Computed values

Within HSE06 hybrid DFT, the Sn_Zn defect (5-fold site) in Al2Zn2Ca in P4/nmm, tetragonal (12.5% Sn substitution) is found to have a density of states within about 0.4 eV of the Fermi level of 0.239 states/eV per atom.

The Vac_In⁰ defect (next to 2 S and 2 Se) in In5CuS4Se4 in P-42m, tetragonal (28-atom host supercell, chemical potentials taken from the elemental phases) was studied in GGA-PBEsol, where its formation energy equals 3.7 eV.

HfTiSnS6 in Cm was studied in DFT-LDA, where its hole mass (harmonic mean over directions) equals 0.854 m_e.

Within HSE06 hybrid DFT, the He_i⁰ defect in CdCaRb2F6 in Fm-3m, cubic (supercell size: 40 atoms) is found to have a calculated widest gap near the Fermi level of 7.251 eV and a calculated gap between filled and empty levels of 7.251 eV.

In4AuPdSr2 in Amm2, orthorhombic was studied in SCAN+rVV10, where its density of states within about 0.4 eV of the Fermi level equals 0.380 states/eV per atom.

Within r2SCAN meta-GGA, the (0001) facet of AlAg6 in R-3, rhombohedral (thickness t = 11.6 Å) is found to have a density of states within about 0.2 eV of the Fermi level of 0.333 states/eV per atom.

Within SG4, the (11-20) facet of Ga2Mo3VC2 in P3m1, trigonal (thickness t = 7.5 Å) (remark: doubtful: it includes the strain energy of another functional's geometry) is found to have a surface energy of 2.7 J/m².

The (11-20) facet of CoRu7 in P-6m2, hexagonal (thickness t = 5.4 Å) was studied in r2SCAN meta-GGA (remark: doubtful), where its work function equals 4.5 eV.

Within GGA-PBEsol, the Rh_Ir defect in SnIrBaGe in P4/nmm, tetragonal (site fraction 1/8) is found to have a density of states within about 0.4 eV of the Fermi level of 0.438 states/eV per atom.

NiCo2W in I-4m2, tetragonal was studied in SevenNet-0 (machine-learned potential) (remark: without LO-TO splitting), where its highest zone-center phonon frequency equals 223 cm⁻¹.

Within HISS, cubic CaZrF6 in Fm-3m is found to have a calculated smallest direct gap of 10.52 eV.

Within MACE-MPA-0 (machine-learned potential), the Al_Sn defect in Sn2AgAu7Sb2 in C2/m, monoclinic (site fraction 1/8) is found to have a substitution energy of -0.3 eV.

The Au_Cu defect in copper zinc tin selenide in I-42m, tetragonal (site fraction 1/8) was studied in r2SCAN meta-GGA, where its calculated widest gap near the Fermi level equals 0.346 eV and its calculated gap between filled and empty levels equals 0.000 eV. Experiment gives undoped Cu2ZnSnSe4 (I-4) a band gap of 1.0 eV.

The (010) facet of PtLa2Si2 in C2/m, monoclinic (thickness t = 4.3 Å) was studied in HSE06 hybrid DFT, where its density of states within about 0.2 eV of the Fermi level equals 0.601 states/eV per atom.

A neutral Ti vacancy in TiFe2Ir in F-43m (32-atom cell, from the pure elements) was studied in GGA-PBEsol, where its formation energy equals 3.8 eV.

Within DFT-LDA, the (110) facet of AlGaNAs in P2221, orthorhombic (thickness t = 3.6 Å) (remark: doubtful: it includes the strain energy of another functional's geometry) is found to have a surface energy of 0.3 J/m².

The (110) facet of ZnYMgCa in P4mm, tetragonal (thickness t = 12.6 Å) was studied in HSE06 hybrid DFT, where its calculated band gap equals 0.0 eV.

Within GGA-PBEsol, Y8C3NSe4 in R-3m, rhombohedral is found to have a density of states within about 0.4 eV of the Fermi level of 0.168 states/eV per atom.

The (11-20) facet of Al5NiCo2Ru2 in R-3m, rhombohedral (thickness t = 6.1 Å) was studied in GGA-PBEsol, where its mean distance to the nearest neighbour equals 2.456 Å, its distance between the film's outermost nuclei equals 4.255 Å and its shortest distance between two atoms equals 2.402 Å.

The Vac_Si⁰ defect (site 3 of 4) in Ge5Si4C in Cm, monoclinic (30-atom host supercell, chemical potentials taken from the elemental phases) was studied in BEEF-vdW (remark: doubtful: it includes the strain energy of another functional's geometry), where its formation energy equals 0.4 eV.

Al2AgNa3B2S8 in C2, monoclinic was studied in r2SCAN meta-GGA, where its formation energy equals -1.0 eV per atom.

WNb2CN2 in P-6m2, hexagonal was studied in PET-MAD-S 1.6 (machine-learned potential), where its lowest optical phonon at the zone centre (negative if imaginary) equals 119.6 cm⁻¹.

Within GGA-PBEsol, the Cr_Co defect in cubic Laves phase Co2Ti (25% Cr substitution) is found to have a density of states within about 0.4 eV of the Fermi level of 1.201 states/eV per atom.

Within HSE06 hybrid DFT, the (001) surface of Ta3Mo8 in C2/m (11.9 Å film) is found to have a work function of 3.8 eV.